DFT (PBE) run on Sr2Cu3InO7 (Pmmm) finished: unit-cell parameter a = 3.665 Å, lattice constant b = 3.887 Å, length of lattice vector c = 11.55 Å, theoretical density = 5.981 g/cc, mean distance to the closest neighbouring atom = 2.054 Å, minimum first-shell distance around In = 2.328 Å
DFT (PBE) run on trigonal ScInAlN3 (P3m1) finished: unit-cell parameter a = 3.148 Å, length of lattice vector c = 7.680 Å, theoretical density = 5.762 g/cc, mean distance to the closest neighbouring atom = 2.189 Å
DFT (PBE) run on monoclinic Si3CO8 (C2/m), at 12 GPa finished: unit-cell parameter a = 8.419 Å, lattice constant b = 5.117 Å, length of lattice vector c = 4.154 Å, theoretical density = 4.164 g/cc, mean distance to the closest neighbouring atom = 1.659 Å, minimum first-shell distance around Si = 1.695 Å
DFT (PBE) run on VN (P63/mmc), started as P63/mmc finished: unit-cell parameter a = 2.751 Å, length of lattice vector c = 10.59 Å, theoretical density = 6.215 g/cc, mean distance to the closest neighbouring atom = 2.064 Å, shortest interatomic distance involving V = 2.060 Å [observed: VN (cubic, Fm-3m): density 6.11 g/cm³]
DFT (PBEsol) run on tetragonal Ba3In2O6 (I4/mmm), +2.4% uniaxial strain along [001] finished: unit-cell parameter a = 4.160 Å, length of lattice vector c = 22.04 Å, theoretical density = 6.423 g/cc, mean distance to the closest neighbouring atom = 2.260 Å, minimum first-shell distance around In = 2.093 Å, maximum distance from In to its first-shell neighbors = 2.124 Å [observed: unstrained Ba3In2O6 (I4/mmm): a = 4.187, c = 21.704 Å (diffraction)]
r2SCAN+rVV10 run on SnGeSeTe (Pmc21), +2% biaxial strain in the (100) plane finished: unit-cell parameter a = 4.091 Å, lattice constant b = 4.670 Å, length of lattice vector c = 12.03 Å, theoretical density = 5.750 g/cc, mean distance to the closest neighbouring atom = 2.649 Å, minimum first-shell distance around Se = 2.525 Å
DFT (PBEsol) run on gamma-SnF2, +2% biaxial strain in the (001) plane finished: unit-cell parameter a = 5.152 Å, length of lattice vector c = 8.103 Å, theoretical density = 4.840 g/cc, mean distance to the closest neighbouring atom = 2.125 Å, minimum first-shell distance around Sn = 2.125 Å, maximum distance from Sn to its first-shell neighbors = 2.339 Å [observed: unstrained SnF2 (monoclinic, C2/c): density 4.85 g/cm³]
DFT (PBEsol) run on 2H-AgCoO2 (P63/mmc) finished: unit-cell parameter a = 2.843 Å, length of lattice vector c = 12.24 Å, theoretical density = 7.706 g/cc, mean distance to the closest neighbouring atom = 1.949 Å, minimum first-shell distance around Co = 1.894 Å, maximum distance from Co to its first-shell neighbors = 1.894 Å
DFT (PBE) run on Co7Zn6Ge2 (Fd-3m) finished: unit-cell parameter a = 11.44 Å
DFT (PBEsol) run on monoclinic GeSi3C (Cm), +2% biaxial strain in the (001) plane finished: unit-cell parameter a = 18.95 Å, lattice constant b = 3.618 Å, length of lattice vector c = 5.027 Å, theoretical density = 3.387 g/cc, mean distance to the closest neighbouring atom = 2.081 Å, minimum first-shell distance around Si = 1.906 Å
PBE+U run on triclinic RbNi2O3 (P-1) finished: unit-cell parameter a = 5.928 Å, lattice constant b = 6.008 Å, length of lattice vector c = 7.264 Å
DFT-LDA run on rhombohedral GaAl7 (R-3m) finished: unit-cell parameter a = 2.811 Å, length of lattice vector c = 55.81 Å, theoretical density = 3.373 g/cc, mean distance to the closest neighbouring atom = 2.811 Å